| Compound | Space group | Case | lab value | Method | Remark | Result |
|---|---|---|---|---|---|---|
| Al₃In intermetallic | Pm3̄m, No. 221 | under biaxial strain of +1.5% in the (111) plane | - | MACE-MPA-0 (machine-learned potential) | - | lowest ω_opt(Γ) (< 0 if imaginary) 85.68 cm-1 |
| Fe₄SeTe₃ | P4mm, No. 99 | - | - | LDA (VWN) | - | N(E) within ~0.2 eV of EF 0.873 states/eV per atom; degree of spin polarisation around EF -5.32 %; maximum atom-resolved spin moment 1.930 μB |
| In4AsSb3 | P-43m | - | - | PBE+D3(BJ) | - | V/N 33.4 Å3/atom |
| WMoN2 | P-3m1 | +1% biaxial strain in the (11-20) plane | - | PBEsol | - | N(E) within ~0.2 eV of EF 0.447 states/eV per atom; average band velocity magnitude at EF 7.282 10⁵ m/s; energy difference ΔE with respect to the unstrained lattice 4.457 meV per atom; avg. in-plane stress (+ = tension) 7.769 GPa |
| Ca₂Sn intermetallic | P6₃/mmc, No. 194 | - | - | PBE | - | V/N 30.6 Å3/atom |
| BaPbTi₂O₆ (barium lead titanium oxide) | I4mm, No. 107 | under biaxial strain of -1% in the (110) plane | - | SevenNet-0 (machine-learned potential) | - | V/N 14.3 Å3/atom |
| antiperovskite Sc₃SnC | - | - | - | PET-MAD-S 1.6 (machine-learned potential) | - | speed of sound (longitudinal, polycrystalline) 6.397 km s⁻¹; vt (polycrystal) 3.972 km s⁻¹; Debye temperature ΘD from the average sound velocity 493.1 K |
| ZnSnN₂ (zinc tin nitride) | P3m1, No. 156 | - | - | PET-OMat-S (machine-learned potential) | without LO-TO splitting | top zone-centre optical mode 593 cm-1 |
| Sn₂GeSi | P3m1, No. 156 | under biaxial strain of +1.5% in the (0001) plane | - | LAK | - | V/N 30.2 Å3/atom |
| Pb₂RuMnO₆ (lead ruthenium manganese oxide) | I4/m, No. 87 | - | - | r2SCAN | - | maximum atom-resolved spin moment 3.740 μB |
| alpha-quartz-type CO₂ | - | P = 7.5 GPa | CO2 (Pa-3) at ambient pressure: volume = 14.82 Å³/atom (150 K, diffraction) | PBEsol | - | V/N 6.9 Å3/atom |
| Ba₂TiSnO₆ (barium titanium tin oxide) | P4/mmm, No. 123 | (001) plane strained biaxially by +1%, remaining dimensions unchanged | - | PBE | - | calculated Eg 1.48 eV |
| Ba3Bi2O6 | I4/mmm | - | - | MACE-MPA-0 (machine-learned potential) | - | lowest ω_opt(Γ) (< 0 if imaginary) 34.06 cm-1 |
| KMn₄O₈ (potassium manganese oxide) | C2/m, No. 12 | - | - | r2SCAN | - | total magnetic moment per atom 1.00 μB per atom |
| SiGe | Pmna, No. 53 | - | - | PBE | - | maximum distance from Ge to its first-shell neighbors 2.484 Å |
| BiVS₄ (bismuth vanadium sulfide) | P6̄m2, No. 187 | FM state | - | PBE | - | N(E) within ~0.4 eV of EF 0.685 states/eV per atom; degree of spin polarisation around EF -10.34 %; maximum atom-resolved spin moment 0.650 μB |